At the r²SCAN level, AlGe in Cm shows a volume of 20.8 Å³/atom. According to GGA-PBEsol, TiO3 in R-3m, No. 166 has a volume of 14.0 Å³/atom. According to r²SCAN, Sc2AlGaN4 in R3m has a volume of 10.1 Å³/atom. At the LDA level, GaS in R-3m, No. 166 (uniaxial strain ε = -2% along [11-20]) shows a volume of 20.3 Å³/atom. Experiment gives unstrained GaS (P63/mmc) a volume of 21.57 Å³/atom (diffraction). At the PBEsol+D3(BJ) level, KHI2 in I4/mcm shows a volume of 31.0 Å³/atom. At the r²SCAN level, AlB5N6 in P3m1, No. 156 ((0001) plane strained biaxially by +2.25%) shows a volume of 6.9 Å³/atom. According to GGA-PBEsol, CoIrGe2 in Pmn21 has a volume of 14.2 Å³/atom. According to PET-OMat-S (machine-learned potential), MgSO4 in I-4, No. 82 (uniaxial strain ε = -0.5% along [001]) has a volume of 17.8 Å³/atom. When unstrained MgSO4 (Pnma) is measured, the volume is 11.35 Å³/atom (diffraction).